First-principles data

triclinic ZnCd$_{2}$MgSe$_{4}$ (space group P1); TM; hole mass (harmonic mean over directions) 0.385 m_e
monoclinic PdRhCoY$_{4}$ (space group P2/m); GAM; formation energy -0.2 eV per atom
rhombohedral Al$_{2}$Au$_{2}$C$_{3}$ (space group R3m), at 1.5 GPa; r2SCAN meta-GGA (remark: doubtful: two programs disagree under PBEsol); lattice constant c 28.03 Å
monoclinic Ga$_{2}$As$_{2}$Se$_{3}$Te$_{3}$ (space group P2/m); MS0; density of states within about 0.2 eV of the Fermi level 0.354 states/eV per atom
tetragonal CoZrHfSi$_{2}$ (space group I$\bar{4}$m2); DFT (PBEsol) (remark: doubtful); magnetocrystalline anisotropy (positive for an easy axis) 0.061 meV/atom
NbSn2 (space group Fddd); r2SCAN meta-GGA; formation energy -0.1 eV per atom
orthorhombic Pb$_{2}$CaTe$_{3}$ (space group Immm), +1% uniaxial strain along [010]; r2SCAN meta-GGA; electron effective mass 0.18 electron masses
monoclinic Cr$_{2}$InNaO$_{8}$ (space group C2/m); SevenNet-l3i5 (machine-learned potential); lowest optical phonon at the zone centre (negative if imaginary) 84.55 cm⁻¹
tetragonal CoU$_{2}$C$_{2}$ (space group I4/mmm); PBEsol+SOC; density of states within about 0.2 eV of the Fermi level 1.722 states/eV per atom
TiPt2SSe5 (space group P3m1), +3% biaxial strain in the (0001) plane, other dimensions held; GFN1-xTB (tight binding) (remark: doubtful: it relaxed to a cell whose proportions differ from the given one's by over 8%); calculated band gap 0.0 eV
tetragonal Sn$_{5}$CuCo$_{4}$ (space group P4/mmm); PBEsol+DMFT; largest lasting moment of a d shell in the paramagnet 0.343 μB; largest instantaneous moment of a d shell 1.367 μB; mass enhancement of the quasiparticles 1.542
hexagonal Hf$_{2}$S (space group P6$_{3}$/mmc), -0.8% uniaxial strain along [1-100]; r2SCAN meta-GGA; energy relative to the unstrained cell 0.667 meV/atom; uniaxial stress, positive in tension -1.331 GPa
triclinic C$_{5}$H$_{4}$P$_{2}$O$_{3}$Te$_{2}$ (space group P$\bar{1}$); DFT-LDA; formation energy -0.1 eV per atom
Ag2PbSiO4 (space group I-4), at 8 GPa; HSE06 hybrid DFT; change in volume -7.435 %
SrMnZnAs (space group P4/nmm); DFT (PBEsol); density 5.667 g/cm³; mean distance to the nearest neighbour 2.628 Å; lattice constant a 3.769 Å; lattice constant c 11.67 Å; mean distance from the As site to its 4 nearest neighbours 2.387 Å
cubic PbNi$_{3}$ (space group Pm$\bar{3}$m); r2SCAN meta-GGA; formation energy 0.2 eV per atom
rhombohedral AlPtSr$_{2}$ (space group R3m), -1.2% biaxial strain in the (0001) plane; TPSS; density of states within about 0.2 eV of the Fermi level 0.794 states/eV per atom; mean Fermi velocity 4.168 10⁵ m/s
monoclinic Pt$_{2}$La$_{8}$Se$_{2}$TeS$_{3}$ (space group C2/m), -2.25% biaxial strain in the (100) plane, other dimensions held; r2SCAN+SOC; density of states within about 0.4 eV of the Fermi level 0.598 states/eV per atom
Ga2AlP3 (space group Cm), +2% biaxial strain in the (010) plane; PET-OMAD-S (machine-learned potential); energy relative to the unstrained cell 8.226 meV/atom; mean in-plane stress, positive in tension 3.189 GPa
trigonal AlIn$_{2}$PAs$_{2}$ (space group P3m1), at 6 GPa; PET-OMat-S+D3(BJ) (machine-learned potential); volume 24 Å³ per atom
rhombohedral AuLiH$_{2}$ (space group R$\bar{3}$m); SevenNet-0 (machine-learned potential); formation energy -0.2 eV per atom
rhombohedral ZnGaInO$_{4}$ (space group R3m), +1.5% biaxial strain in the (11-20) plane; BLYP; electron effective mass 0.16 electron masses; vs expt.: unstrained ZnGaInO4 (R-3m): electron mass = 0.2 m_e (Seebeck coefficient against carrier density)
ZrSiTe, atomically thin sheet, +3% uniaxial strain along a shortest lattice vector; r2SCAN meta-GGA; work function 4.9 eV
monoclinic MoPbSe$_{3}$Te (space group Pm); HSE06 hybrid DFT; calculated band gap 0.0 eV
cubic InRhFeZr (space group F$\bar{4}$3m); DFT (PBEsol); volume 16 Å³ per atom
rhombohedral SnAu$_{2}$U (space group R$\bar{3}$m); BEEF-vdW; magnetic moment 0.0 μB per atom
orthorhombic SiS$_{2}$, +2% uniaxial strain along [001]; rev-vdW-DF2 (remark: doubtful: it relaxed to a cell whose proportions differ from the given one's by over 8%); volume 24 Å³ per atom; vs expt.: unstrained SiS2 (Ibam): volume = 24.65 Å³/atom (diffraction)
tetragonal Zn$_{2}$BeMgSe$_{4}$ (space group I$\bar{4}$2m); DFT-LDA; calculated band gap 1.9 eV
Sr2MoO5 (space group I4mm), on the lattice of Ba2MoO5; G0W0+BSE; binding energy of the lowest direct exciton 2.258 eV; energy of the lowest bright exciton 3.130 eV; refractive index at 589 nm with excitons 1.833
tetragonal ZnCaSe$_{2}$ (space group I$\bar{4}$2d); DFT-LDA; volume 24 Å³ per atom
orthorhombic Ru$_{5}$Co$_{3}$Ni$_{2}$ (space group Amm2), Amm2 order with 50% unlike pairs; MACE-MPA-0 (machine-learned potential); volume 12 Å³ per atom
trigonal Ni$_{2}$Ir$_{7}$ (space group P$\bar{3}$1m); DFT (PBEsol); density of states within about 0.2 eV of the Fermi level 1.242 states/eV per atom